Computed values

In experiments on Co (P63/mmc), the ordered moment is 1.71 μB (powder, for Co). WC gives hcp Co in P63/mmc a near-Fermi-level density of states (DOS, window half-width ≈ 0.4 eV) of 1.001 states/eV per atom, a spin polarisation near the Fermi level of -42.13 % and a highest spin magnetic moment among all atomic sites of 1.605 μB.
PBE predicts that a neutral vacant C site (next to 3 Hf and 3 Mo) in Hf2Zr2MoC5 in #166 (supercell of 30 atoms) (remark: doubtful: the k-mesh, or the interpolation on it, may be too coarse) has a near-Fermi-level density of states (DOS, window half-width ≈ 0.4 eV) of 0.231 states/eV per atom.
PET-OMat-S (machine-learned potential) predicts that Hf4AlGe in #97 has an alloy formation enthalpy from the I4/mcm parent compounds Hf2Ge and Hf2Al of -29.78 meV per atom.
LDA predicts that Bi at the As position (next to 1 Al and 3 Ga) in Ga2AlAs3 in #44 (doped at 1 in 15, biaxially strained by +0.75% in the (001) plane) (remark: doubtful: it includes the strain energy of another functional's geometry) has a substitution energy E_sub of 1.02 eV.
Measurements on BaSnO3 (Pm-3m) find a volume of 13.87 Å³/atom (diffraction). PBE gives cubic perovskite BaSnO3 a volume per atom of 15.1 A^3/atom.
PBE+D3(BJ) gives a neutral native Pt interstitial in Pt5S2Se8 in #164 (supercell of 45 atoms) a near-Fermi-level density of states (DOS, window half-width ≈ 0.4 eV) of 0.303 states/eV per atom.
PBEsol gives a neutral S-on-Hg antisite defect (site 1 of 6) in Hg6STe5 in #156 (supercell of 36 atoms) an average outward displacement of the defect's nearest neighbors of -0.026 angstrom and a max. displacement of host atoms of 0.559 angstrom.
HSE06@PBE gives a (010)-oriented Cd3ZnSe4 surface in #8 (4.2 Å slab) a calculated lowest direct band-gap energy E_dir of 3.115 eV.
r2SCAN+rVV10 predicts that a (001)-oriented MoRuNi surface in #12 (12.0 Å slab) has a work function φ of 4.92 eV.
MACE-MPA-0 (machine-learned potential) predicts that Fe3W in #225 has a polycrystalline shear wave velocity of 2.561 km s⁻¹ and a Debye temperature from elastic constants of 369.6 K.
PBE gives Fe3RuZn2Ge2 in #107 a calculated density of 8.820 g/cm3, an average nearest-neighbor distance of 2.497 angstrom, a unit cell dimension a of 4.192 angstrom, a length of lattice vector c of 11.67 angstrom, an average distance between Ru and its 14 nearest neighbours of 2.747 angstrom and an average distance between Fe and its 14 nearest neighbours of 2.717 angstrom.
PBEsol predicts that LaAlO3 in #140 has a unit cell dimension a of 5.335 angstrom and a length of lattice vector c of 7.602 angstrom.